Calculations on ScInN<sub>2</sub> in C2/m, monoclinic (+4.5% (001) biaxial strain, out-of-plane dimension fixed) with DFT-PBEsol yield a CBM effective mass of 0.12 m₀.
Calculations on KTlCl<sub>2</sub> in P-3m1, trigonal (at the lattice parameters of KTlBr<sub>2</sub>) with DFT-PBEsol (remark: without LO-TO splitting) yield an ω<sub>max</sub>(Γ) of 132 cm-1.
Calculations on a two-dimensional structure of germanium selenide (uniaxial Δa/a<sub>0</sub> = +1.2%, with a the shortest lattice vector) with PET-OMAD-S (machine-learned potential) yield a lowest Γ-point phonon frequency excluding acoustic modes (imaginary reported as negative) of 71.86 cm-1.
Calculations on copper gallium diselenide in P3m1, trigonal with MACE-MPA-0 (machine-learned potential) yield an average volume per atom of 22.9 Å3/atom. Experimentally, CuGaSe2 (I-42d) has a volume of 21.76 Å³/atom (293 K, diffraction).
With DFT (LDA), we obtain for Mg2SSe in R3m a K<sub>0</sub> of 56 GPa.
With PET-OMAD-S (machine-learned potential), we obtain for HZO in P-4m2, tetragonal ((001) in-plane biaxial strain of +1.2%) a strain energy per atom of 5.358 meV/atom and an average in-plane normal stress (+ tensile, − compressive) of 6.441 GPa.
Calculations on SnGe7 in R3 (+2.4% biaxial strain in the (0001) plane) with GFN1-xTB (tight binding) yield an average volume per atom of 23.3 Å3/atom.
Calculations on BHfN<sub>2</sub>Cl in I-4m2, tetragonal with PET-MAD-S 1.6 (machine-learned potential) (remark: without LO-TO splitting) yield an ω<sub>max</sub>(Γ) of 1707 cm-1.